{"formula": "InYO3", "sg": "No. 156", "xc": "MACE-MPA-0+D3(BJ) (machine-learned potential)", "average volume per atom [Å³/atom]": 13.2, "measured": "InYO3 (P63cm): volume 13.86 Å³/atom (diffraction)"}
{"formula": "Sr2ZnWS6", "sg": "Fm-3m", "xc": "PBE", "average volume per atom [Å³/atom]": 22.4}
{"formula": "hcp Ru", "sg": "P63/mmc", "case": "at 8 GPa", "xc": "PBE", "average volume per atom [Å³/atom]": 13.4, "measured": "Ru (P63/mmc) at ambient pressure: volume 13.57 Å³/atom (diffraction)"}
{"formula": "3R-molybdenum disulfide", "case": "at 1 gigapascals", "xc": "PBE+D3(BJ)", "average volume per atom [Å³/atom]": 16.8, "measured": "MoS2 (R3m) at ambient pressure: volume 17.73 Å³/atom (diffraction)"}
{"formula": "CuAu-type copper indium diselenide", "case": "under biaxial strain of +2% in the (001) plane", "xc": "rSCAN", "average volume per atom [Å³/atom]": 24.9, "measured": "unstrained CuInSe2 (I-42d): volume 24.29 Å³/atom (diffraction)"}
{"formula": "In3AlN4", "sg": "No. 160", "xc": "GFN1-xTB (tight binding)", "average volume per atom [Å³/atom]": 16.1}
{"formula": "MgSnO3 (magnesium metastannate)", "sg": "No. 12", "xc": "rigid-ion Morse (force field)", "average volume per atom [Å³/atom]": 12.0}
{"formula": "MgZnO2", "sg": "No. 115", "xc": "MACE-MPA-0 (machine-learned potential)", "average volume per atom [Å³/atom]": 12.3}
{"formula": "ZnSnCl6", "sg": "No. 148", "xc": "PBE", "average volume per atom [Å³/atom]": 24.5}
{"formula": "BiPb2TaO6", "sg": "No. 25", "xc": "PET-OMat-S (machine-learned potential)", "average volume per atom [Å³/atom]": 17.6}
{"formula": "Cu4C2N3F3", "sg": "No. 189", "xc": "PBE+D3(BJ)", "average volume per atom [Å³/atom]": 13.0}
{"formula": "CuCo2Ni", "sg": "Pmm2", "xc": "vdW-DF-C09", "average volume per atom [Å³/atom]": 10.7}